Simulation summary

Compound; Symmetry; System; Method; Remark; Result; measured
orthorhombic Tl₂Cu₂SnSe₄ (110); Fmm2; 4.0 Å film; HISS; -; calculated minimum direct band gap 1.997 eV; -
hexagonal AuCuGa₂O₄; P6̄m2; -; DFT (PBEsol); -; calculated minimum direct band gap 1.367 eV; -
Sc3BC3; P4/mmm; (110) surface, 4.7 Å film; hybrid DFT (HSE06); -; calculated minimum direct band gap 0.523 eV; -
BiSbTe3; R3m; sheet, 3 layers; HSE03; -; calculated minimum direct band gap 0.626 eV; -
monoclinic Cu₂CdIn₂Se₅ (010); Cm; 6.2 Å film; HSE12; -; calculated minimum direct band gap 0.653 eV; -
tetragonal Zr₂N₂O; I4/mmm; -; DFT (LDA); -; calculated minimum direct band gap 1.840 eV; -
tetragonal AuInTe₂; I4̄2m; -; r²SCAN+SOC; -; calculated minimum direct band gap 1.331 eV; -
monoclinic B₃NPAs (010); Cm; 4.4 Å film; DFT (r2SCAN); -; calculated minimum direct band gap 0.504 eV; -
monoclinic disodium cyanamide (100); C2/m; 9.5 Å film; hybrid DFT (HSE06); -; calculated minimum direct band gap 3.622 eV; -
monoclinic ordered Cd₀.₇₅Hg₀.₂₅S₀.₇₅Se₀.₂₅ (010); Cm; 6.3 Å film; DFT (LDA); -; calculated minimum direct band gap 1.824 eV; -
orthorhombic strontium peroxide (100); Cmcm; 7.7 Å film; hybrid DFT (HSE06); -; calculated minimum direct band gap 3.914 eV; -
trigonal P₂WO₈; P3̄m1; -; rVV10; -; calculated minimum direct band gap 1.778 eV; -
hexagonal CaHSBr (112̄0); P6₃mc; 10.8 Å film; hybrid DFT (HSE06); -; calculated minimum direct band gap 5.080 eV; -
monoclinic Bi₅SbSe₃Te₆; Cm; -; HSE12; -; "calculated minimum direct band gap 0.812 eV; hole conductivity effective mass (directional harmonic mean) 0.245 m_0"; -
monoclinic SrPb₂O₂Cl₂; C2/m; atomically thin sheet, 2 layers; hybrid DFT (HSE06); -; calculated minimum direct band gap 3.717 eV; -
Sb6STe8; Cm; sheet, 1 layer; DFT (LDA); -; calculated minimum direct band gap 0.881 eV; -
trigonal MgBeZnTe₃ (112̄0); P3m1; 4.2 Å film; hybrid DFT (HSE06); -; calculated minimum direct band gap 3.025 eV; -
Li2ZrO3; Cmmm; -; r²SCAN+rVV10; -; calculated minimum direct band gap 4.684 eV; Li2ZrO3 (C2/c): smallest direct gap 5.5 eV (powder, UV-vis diffuse reflectance)
hexagonal cesium magnesium iodide (101̄0); P6₃/mmc; 7.0 Å film; TASK; doubtful: the result may have an error that comes from the set-up or the analysis; calculated minimum direct band gap 5.634 eV; bulk CsMgI3 (CsNiCl3 type, P63/mmc): band gap 4.8 eV (approximate value)
monoclinic Ba₃Mg₂As₄; C2/m; -; hybrid DFT (HSE06); -; calculated minimum direct band gap 0.289 eV; -
rhombohedral MgY₂GeO₆; R3̄; -; r²SCAN+rVV10; -; calculated minimum direct band gap 5.748 eV; -
monoclinic Li₃AlGa₂O₆ (010); Cm; 9.2 Å film; r²SCAN+D3(BJ); -; calculated minimum direct band gap 2.500 eV; -
monoclinic ordered Hf₀.₅Zr₀.₅SSe; C2/m; atomically thin sheet, 3 layers; SCAN+rVV10; -; calculated minimum direct band gap 1.045 eV; -
orthorhombic lithium cyanide; Pnma; -; TASK; -; calculated minimum direct band gap 7.167 eV; -
rhombohedral YAlCO (112̄0); R3̄m; 5.2 Å film; HSEsol; -; calculated minimum direct band gap 0.985 eV; -
rhombohedral AcFBrI; R3m; atomically thin sheet, 1 layer; HSEsol; -; "calculated minimum direct band gap 4.583 eV; hole conductivity effective mass (directional harmonic mean) 0.668 m_0"; -
rhombohedral LaTlSeTe (112̄0); R3m; 6.7 Å film; HSE12s+SOC; -; calculated minimum direct band gap 1.641 eV; -
monoclinic ordered Mg₀.₂Cd₀.₄Zn₀.₄S (010); Cm; 3.9 Å film; HISS+SOC; -; calculated minimum direct band gap 4.111 eV; -
monoclinic In₅GaAs₂Sb₄ (100); C2; 6.7 Å film; HISS; -; calculated minimum direct band gap 0.998 eV; -
monoclinic calcium metavanadate (001); C2/c; 11.1 Å film; DFT (PBEsol); -; calculated minimum direct band gap 2.559 eV; -
orthorhombic GaB₄As₅ (100); Imm2; 3.5 Å film; hybrid DFT (HSE06); -; calculated minimum direct band gap 2.126 eV; -
monoclinic MgCdHgTe₃ (010); Cm; 6.9 Å film; DFT (PBEsol); -; calculated minimum direct band gap 1.539 eV; -